Simulation summary

At the DFT-r2SCAN level, Zr3TiN4 (space group R-3m, No. 166) shows a ρ_calc of 6.86 g/cc, a formation energy with respect to competing phases of 48 meV/atom, a cohesive energy (E_coh) of 7.02 eV atom⁻¹ and a DOS(E_F) of 0.34 per eV per atom. According to DFT-r2SCAN, Mg8VO9 (space group I4/mmm, No. 139) has a magnetic moment per atom of 0.00 μB per atom. At the DFT-r2SCAN level, ThTi6N2 (space group P21212) shows a volume of 15.6 A^3/atom. According to DFT-r2SCAN, CrFe3Ru4 (space group P4/mmm, No. 123) has a compression modulus of 230 GPa. At the a learned potential, on a structure that the potential relaxed and DFT didn't level, Nb3Co5Sb4 (space group R3m) shows a volume after relaxation with a machine-learning interatomic potential instead of DFT of 17.38 A^3/atom, a formation energy from a machine-learning potential on its own relaxed structure without DFT relaxation of -0.220 eV atom⁻¹ and a ML-potential decomposition energy (negative if stable, structure relaxed by the potential and not by DFT) of 130 meV/atom. According to r2SCAN+rVV10, ZrZnBi2 (space group C2/m, No. 12) has a volume of 23.9 A^3/atom. At the r2SCAN+U level, MgMoO3 (space group Cmcm, No. 63) shows a volume of 11.1 A^3/atom. According to DFT-r2SCAN, the (21-30) surface of Fe3Bi (space group P63/mmc) has an E_vac − E_F of 4.10 eV. According to DFT-r2SCAN, ZrMoN (space group P4/nmm) has a ρ_calc of 8.27 g/cc, a formation energy with respect to competing phases of 27 meV/atom, a cohesive energy (E_coh) of 6.65 eV atom⁻¹ and a DOS(E_F) of 0.39 per eV per atom. According to PBEsol+DMFT at 600 K with a fixed double counting, paramagnetic, ZnTi2Se4 (space group Fd-3m) (double counting: fixed, bands: pbesol, kelvin: 600) has a DMFT gap in the paramagnetic phase of 0.0 eV, a DMFT mass enhancement of 1.79, a DMFT Sommerfeld coefficient per mole of formula units of 37.6 mJ/(mol K²), a maximum persistent local magnetic moment along one axis in the paramagnetic state (DMFT) of 0.63 μ_B and a maximum DMFT instantaneous local moment √⟨m_z²⟩ of 1.57 μ_B. At the DFT-r2SCAN level, Y2Fe2C (space group R-3m, No. 166) shows a ρ_calc of 5.68 g/cc, a formation energy with respect to competing phases of 330 meV/atom, a cohesive energy (E_coh) of 4.96 eV atom⁻¹ and a DOS(E_F) of 0.26 per eV per atom. According to r2SCAN+U, Sr3Fe4O9 (space group Im-3, No. 204) has a modulus of rigidity of 29 GPa and a Young's modulus E of 79 GPa. According to DFT-r2SCAN, Zr5Co5Bi3 (space group R3m) has a calculated electronic band gap of 0.00 eV. According to DFT-r2SCAN, MnBe3 (space group I4/mmm, No. 139) has a relative increase in magnetic moments upon 1% volume expansion of 3.25 %. According to DFT-r2SCAN, Ba2HfNbTe6 (space group P1, No. 1) has a ΔH_f of -1.25 eV atom⁻¹. According to r2SCAN+U, MnSc2AlO6 (space group P-6m2, No. 187) has a volume of 10.7 A^3/atom. According to DFT-HSE06, SbBr (space group P21/m, No. 11) has a calculated minimum direct band gap of 1.48 eV. At the r2SCAN+U+rVV10 level, MnInO(AsO4) (space group Pnma, No. 62) shows a volume of 13.2 A^3/atom. At the DFT-r2SCAN level, rutile NbO2 (space group P42/mnm, No. 136) shows a ΔH_f of -2.74 eV atom⁻¹. Measurements on it find a formation enthalpy of -797 kJ/mol (rutile type). According to DFT-r2SCAN, the (011) surface plane of VCrGaN (space group Pnma, No. 62) has a surface energy per unit area of 1.48 J/m^2. At the r2SCAN+rVV10 level, RhSiSe3Cl (space group C2/m, No. 12) shows a calculated electronic band gap of 1.33 eV. According to DFT-r2SCAN, ZrIBr (space group P31m, No. 157) has a compression modulus of 15 GPa. According to DFT-r2SCAN, Mn3Pd (space group P63/mmc, No. 194) has a ρ_calc of 7.70 g/cc, a formation energy with respect to competing phases of 22 meV/atom, a cohesive energy (E_coh) of 3.70 eV atom⁻¹ and a DOS(E_F) of 0.53 per eV per atom. According to r2SCAN+rVV10, Cs2SnI4 (space group Cmce, No. 64) (remark: the crystal is unstable) has a reaction energy for release of solid iodine of 0.77 eV per I atom. According to r2SCAN+rVV10, the (103) surface of MgSb2S4 (space group Pnma) has a surface energy per unit area of 0.43 J/m^2. According to the RPA on formation and cohesion (on r2SCAN's orbitals), BeB2O4 (space group I4cm) has a formation energy from exact exchange plus RPA correlation (EXX+RPA) of -2.69 eV atom⁻¹ and a RPA atomization energy per atom of 6.14 eV atom⁻¹. At the r2SCAN+U level, NaCoTaO4 (space group P4122, No. 91) shows a ρ_calc of 6.43 g/cc and a formation energy with respect to competing phases of 65 meV/atom. At the r2SCAN+DMFT at 600 K with a fixed double counting level, Ca2Fe3IrGe4 (space group P1, No. 1) (double counting: fixed, bands: r2scan, kelvin: 600) shows a magnetic-ion contribution to the states at the poorer edge of the DMFT gap (0 if there is no gap or a wide band sets it) of 0.00 %. At the DFT-r2SCAN level, ScNb2O6 (space group P21/c, No. 14) shows a ρ_calc of 5.08 g/cc, a formation energy with respect to competing phases of 45 meV/atom, a cohesive energy (E_coh) of 6.88 eV atom⁻¹ and a DOS(E_F) of 0.33 per eV per atom. According to DFT-HSE06, NbSbO4 (space group P21/c) has a calculated electronic band gap of 3.52 eV. As measured, NbSbO4 (Pna21) has a band gap of 3.1 eV (powder, diffuse reflectance). At the r2SCAN+U level, Ba4Mo2TcO12 (space group R-3m) shows a volume of 15.5 A^3/atom. According to rev-vdW-DF2, CuSnCl3 (space group R-3c) has a magnetic moment per atom of 0.00 μB per atom.